Computed values

crystal & space group & system & functional & volume [Å³ per atom] & measured \\
\hline
Al1 S3 Y1 & Pm-3m & at a pressure of 2.5 GPa & r²SCAN & 19.0 & - \\
Mg1 N4 Si2 Zn1 & P21 & -4.5% uniaxial strain parallel to [001] & MACE-MPA-0 (machine-learned potential) & 10.5 & - \\
As1 Bi1 Ga1 In1 & Pmm2 & - & PBEsol & 29.8 & - \\
ordered CdS0.875Se0.125 & P3m1 & +3% uniaxial strain parallel to [1-100] & LDA & 24.5 & - \\
CuPt-type In0.5Ga0.5P & - & - & PBEsol & 22.7 & - \\
C2 Ru1 Ta1 & P4/mmm & - & SCAN & 10.5 & - \\
CdI2-type SnSe2 & - & -0.75% uniaxial strain parallel to [0001] & PBE+D3(BJ) & 25.5 & unstrained SnSe2 (P-3m1): volume 25.64 Å³/atom (diffraction) \\
C2 Cr1 Ti1 & R-3m & (0001) biaxial strain, ε = -1.6% & PBEsol & 8.7 & - \\